According to DFT-PBEsol, zinc-blende InN has an average volume per atom of 15.5 Å³ per atom. In the lab, InN (P63mc) shows a volume of 15.39 Å³/atom (diffraction).

According to PET-OMAD-S (machine-learned potential), Ca2Pd2Mg (Immm, #71) has an average volume per atom of 22.0 Å³ per atom.

According to PET-MAD-S 1.6 (machine-learned potential), hcp Sr (P63/mmc, #194) has an average volume per atom of 57.2 Å³ per atom. When Sr (Fm-3m) is measured, the volume is 56.32 Å³/atom (diffraction).

At the AM05 level, sinoite (Si2N2O) (at 6 GPa) shows an average volume per atom of 11.2 Å³ per atom. Experiment gives Si2N2O (Cmc21) at ambient pressure a volume of 11.76 Å³/atom (diffraction).

According to DFT-PBE, Hf2TiC3 (P-3m1, #164) has an average volume per atom of 11.6 Å³ per atom.

At the DFT (LDA) level, fcc Ca shows an average volume per atom of 37.9 Å³ per atom. Experimentally, it has a volume of 43.93 Å³/atom (298 K, diffraction).

According to DFT-PBE, Zr2Si (I4/mcm, #140) has an average volume per atom of 19.4 Å³ per atom. Experiment gives it a volume of 19.39 Å³/atom (diffraction).

According to DFT-PBEsol, ScAlN2 (P-4m2, #115) (-0.75% biaxial strain in the (100) plane) has an average volume per atom of 12.2 Å³ per atom.

At the DFT (LDA) level, calcite-type CdCO3 (at 6 GPa) shows an average volume per atom of 10.4 Å³ per atom. When CdCO3 (R-3c) at ambient pressure is measured, the volume is 11.39 Å³/atom (diffraction).

At the MACE-MPA-0 (machine-learned potential) level, GeSi3 (P-4m2, #115) (-2.4% biaxial strain in the (001) plane) shows an average volume per atom of 20.5 Å³ per atom.

According to DFT (LDA), rock-salt SrS has an average volume per atom of 25.9 Å³ per atom. Experimentally, it has a volume of 27.14 Å³/atom (diffraction).

According to DFT (LDA), chalcopyrite GaAlAs2 (I-42d) has an average volume per atom of 22.3 Å³ per atom.

According to GFN1-xTB (tight binding), GaAl2PAs2 (P3m1) has an average volume per atom of 22.2 Å³ per atom.

According to PET-OMat-S (machine-learned potential), NaSbF6 (Fm-3m, #225) (+3% uniaxial strain along [111]) has an average volume per atom of 19.1 Å³ per atom. In experiments on unstrained NaSbF6 (Fm-3m), the volume is 17.13 Å³/atom (diffraction).

At the PET-OMAD-S (machine-learned potential) level, Mo2AsN (P-6m2, #187) shows an average volume per atom of 12.6 Å³ per atom.

According to TPSS, In2NAs (P-4m2, #115) has an average volume per atom of 21.8 Å³ per atom.

According to DFT-PBEsol, In3P2As (I-4m2, #119) has an average volume per atom of 26.3 Å³ per atom.

At the MEAM (force field) level, rock-salt TiC (Fm-3m) (+1.2% biaxial strain in the (001) plane) shows an average volume per atom of 11.0 Å³ per atom. When unstrained TiC (Fm-3m) is measured, the volume is 10.13 Å³/atom (diffraction).

At the DFT-PBEsol level, Cd3SnTe4 (P4/mmm) shows an average volume per atom of 27.9 Å³ per atom.

At the MEAM (force field) level, B20 PtAl (at 2.5 GPa) shows an average volume per atom of 14.3 Å³ per atom.

At the PET-OMAD-S (machine-learned potential) level, L21 TiAu2In shows an average volume per atom of 17.6 Å³ per atom. When it is measured, the volume is 17.38 Å³/atom (diffraction).

According to PET-MAD-S 1.6+D3(BJ) (machine-learned potential), Cs2PbCl6 (Fm-3m, #225) (+1.2% biaxial strain in the (001) plane) has an average volume per atom of 31.6 Å³ per atom. When unstrained Cs2PbCl6 (Fm-3m) is measured, the volume is 31.38 Å³/atom (diffraction).

At the PET-OMAD-S (machine-learned potential) level, K3Na5S4 (P-43m) shows an average volume per atom of 26.9 Å³ per atom.

At the DFT-PBEsol level, LaNbS4 (C2/c, #15) shows an average volume per atom of 22.6 Å³ per atom.